First-principles data

At the RPBE+D3 level, the (11-20) surface of KSr2AsI2 in P-6m2 (9.0 Å film) shows an electron affinity of 2.25 eV.
According to RPBE, a GaInScN3(11-20) slab in P3m1, #156 (film thickness 9.5 Å) has an electron affinity of 3.94 eV.
At the HSE06@PBE level, an aluminum antimonide(110) slab (film thickness 4.4 Å) shows an electron affinity of 3.44 eV. Measurements on it find an electron affinity of 3.6 eV ((110) face, photoelectric threshold minus the band gap).
At the DFT (PBE) level, a Zn3CdO4(11-20) slab in P3m1, #156 (film thickness 8.4 Å) shows an electron affinity of 4.89 eV.
According to PBE0@PBE, a two-dimensional structure of AsSbSTe2 in R3m, #160 (1L) has an electron affinity of 3.59 eV.
At the revPBE+D3(BJ) level, an AlGaInP3(010) slab in Cm, #8 (film thickness 6.0 Å) shows an electron affinity of 4.77 eV.
According to HSE03, a NaCl-type silver chloride(001) slab (film thickness 10.9 Å) has an electron affinity of 3.91 eV. Experiment gives AgCl (Fm-3m) an electron affinity of 3 eV.
According to revPBE, a (001) film of SrS (about 12 Å thick, with Mg for the outermost Sr) has an electron affinity of 4.03 eV.